rhombohedral Tc4PH3 (space group R3m); r²SCAN; computed band gap 0.00 eV
rhombohedral RbSiH3 (space group R3m); HSE06; computed band gap 3.49 eV
rhombohedral Th5La3P8 (space group R-3m); r²SCAN; computed band gap 0.00 eV
Rb2PdTe2 (space group Immm); HSE06; computed band gap 1.10 eV
tetragonal Bi2LuO4Cl (space group P4/mmm), start: r²SCAN; GW (G0W0 from r2SCAN); computed band gap 3.00 eV
wurtzite MgS (space group P63mc); HSE06; computed band gap 4.53 eV
tetragonal BaTeS2 (space group P-42_1m); r²SCAN; computed band gap 1.50 eV
monoclinic ordered GaI0.5Cl3.5 (space group C2); rev-vdW-DF2; computed band gap 1.96 eV
orthorhombic ZnNa2Se2 (space group Cmc2_1); HSE06; computed band gap 2.62 eV [observed: ZnNa2Se2 (Ibam): band gap = 2.9 eV (powder, diffuse reflectance)]
CaC2-type LuC2 (space group I4/mmm); r2SCANh; computed band gap 0.00 eV [observed: band gap = 0 eV (a metal, no gap)]
spinel MgLu2Se4; HSE06; computed band gap 2.27 eV
NaSbTe2 (space group Cc); G0W0 with spin-orbit coupling; computed band gap 0.95 eV [observed: NaSbTe2 (alloy, Fm-3m): band gap = 0.47 eV]
Ga2Ca3Si3O12 garnet; HSE06; computed band gap 6.44 eV
cubic PtAcSb (space group F-43m); HSE06; computed band gap 0.00 eV
orthorhombic TaBiO4 (space group C222_1); HSE06; computed band gap 4.49 eV [observed: TaBiO4 (phase not stated): band gap = 2.7 eV]
rhombohedral BN (space group R-3m); optB86b-vdW; computed band gap 3.98 eV [observed: BN (hexagonal (α-BN), P63/mmc): band gap = 6.0 eV (approximate)]
hexagonal NbRbS2 (space group P6_3/mmc); r²SCAN; computed band gap 0.89 eV
hexagonal Fe6ZnO7 (space group P-6); r2SCAN+U; computed band gap 0.74 eV
hexagonal AcBr2F (space group P6_3/mmc); DD-r2SCANH with spin-orbit coupling; computed band gap 6.60 eV
orthorhombic ScLaS3 (space group Pnma); r²SCAN; computed band gap 2.06 eV
BaAgP3O9 (space group P-6c2); HSE06; computed band gap 4.92 eV
orthorhombic AlBe7Li5K8F30 (space group Pmm2); HSE06; computed band gap 8.27 eV
monoclinic LaTlP2Se6 (space group P2_1/c); HSE06; computed band gap 2.58 eV
tetragonal AuBa2H4 (space group I4/mmm); r²SCAN; computed band gap 0.00 eV
monoclinic BeThB2O6 (space group C2/c); HSE06; computed band gap 7.13 eV
tetragonal PbRbBr3 (space group P4/mbm); HSE06; computed band gap 2.45 eV
hexagonal Be3Li4Na3Cl13 (space group P6_3); PBEsol; computed band gap 5.37 eV
monoclinic Na2GeS3 (space group P2_1/c); r²SCAN; computed band gap 3.05 eV
cubic PdMgTe (space group F-43m); HSE06; computed band gap 0.00 eV
tetragonal CaS2C2N2 (space group P-42_1m); HSE06; computed band gap 4.29 eV
triclinic InKF3 (space group P-1); r²SCAN; computed band gap 3.96 eV
cubic NaI (space group Fm-3m); DD-RSH-CAM with spin-orbit coupling; computed band gap 5.80 eV [observed: band gap = 5.86 eV]